Simulation summary

NaCu2 (No. 227); r²SCAN; Voigt-Reuss-Hill Poisson ratio ν_VRH 0.277; polycrystalline longitudinal elastic wave velocity v_l 4.657 km s⁻¹; v_t (polycrystal) 2.585 km s⁻¹; θ_D^el 346.2 K
Sr2TiSnO6 (No. 123), under +4.5% shear between [110] and [001]; PET-OMat-S (machine-learned potential); strain-induced change in total energy 7.495 meV atom⁻¹; shearing stress 4.090 GPa
Ba3ZrSn2O9 (No. 123); GGA-PBEsol; calculated min. direct gap 1.502 eV
SnBi2Te4 (No. 119), [001] axis strained uniaxially by +0.5%; GGA-PBE; strain-induced change in total energy 0.195 meV atom⁻¹; uniaxial stress σ (positive in tension) 0.391 GPa
Sn2C3 (No. 166); rev-vdW-DF2 (remark: doubtful: it includes the strain energy of another functional's geometry); formation enthalpy 1.05 eV/atom
In5GaTe2Se4, 2D sheet, biaxially strained in plane by +1.5%; GGA-PBEsol (remark: doubtful); VBM depth below vacuum 5.73 eV
RuFeNiAl (No. 216), [111] axis strained uniaxially by +1.6%; revPBE; magnetic moment 1.05 μB/atom
PZO (No. 99); LAK (remark: doubtful: it includes the strain energy of another functional's geometry); relative energy vs. the Pm-3m polymorph -45.02 meV atom⁻¹
2H-aluminium phosphide; MACE-MPA-0 (machine-learned potential); modulus of rigidity (Hill average) 43.04 GPa; VRH Young's modulus 111.7 GPa; relative energy vs. the sphalerite-type polymorph 6.80 meV atom⁻¹; Voigt-Reuss-Hill Poisson ratio ν_VRH 0.297; empirical Vickers hardness estimate 6.500 GPa; polycrystalline longitudinal elastic wave velocity v_l 8.032 km s⁻¹; vs experimental value: AlP (zincblende, F-43m): Vickers hardness 9.4 GPa
Ni2Cu5 (No. 12), +1.2% isotropic strain within the (001) plane; EAM (force field); strain-induced change in total energy 1.946 meV atom⁻¹; average in-plane stress (tensile positive) 2.146 GPa
TiFe3Co2 (No. 65), -3% (010) biaxial strain, out-of-plane dimension fixed; PET-OMat-S (machine-learned potential); strain-induced change in total energy 26.53 meV atom⁻¹; average in-plane stress (tensile positive) -12.42 GPa
InS, sheet; RPBE; electron affinity (EA) 3.63 eV
defect chalcopyrite zinc gallium selenide, under +2.25% shear between [110] and [001]; GGA-PBEsol; average electron effective mass 0.13 m₀
TaWS2Se2 (No. 156); PBE+D3(BJ); volume 19.3 A^3/atom
TiWAs2 (No. 44), -1% isotropic strain within the (010) plane; GGA-PBEsol; min. optical phonon freq. at Γ (imag. as negative) 139.4 cm^-1
VSi5C6 (P-4m2); PET-OMAD-S (machine-learned potential); bulk modulus 210 GPa
Sn3C2Ge (P3m1); LDA; average DOS within approximately ±0.2 eV of the Fermi level 0.150 states/eV per atom
Hf3NiSi4 (No. 6), +1.5% isotropic strain within the (010) plane; GGA-PBEsol; volume 16.0 A^3/atom
HgGeSe3, sheet; GGA-PBE; calculated bandgap energy 0.00 eV
RbNa5S6 (Amm2); LDA; longest S bond length in the first coordination shell 2.150 Å
wurtzite cuprous chloride, +1.5% isotropic strain within the (0001) plane; LDA; min. optical phonon freq. at Γ (imag. as negative) 28.58 cm^-1
Nb2Cr2CN (No. 99), [100] axis strained uniaxially by -4.5%; GGA-PBEsol; average DOS within approximately ±0.2 eV of the Fermi level 0.397 states/eV per atom; strain-induced change in total energy 33.31 meV atom⁻¹; uniaxial stress σ (positive in tension) -21.97 GPa
LaVO3 (Imma); SevenNet-l3i5 (machine-learned potential); volume 12.6 A^3/atom; vs experimental value: LaVO3 (Pnma): volume 12.11 Å³/atom (diffraction)
ordered In0.5Ga0.5Sb (No. 8); GGA-PBEsol; ⟨d⟩ from the Sb site to its 4 NNs 2.736 Å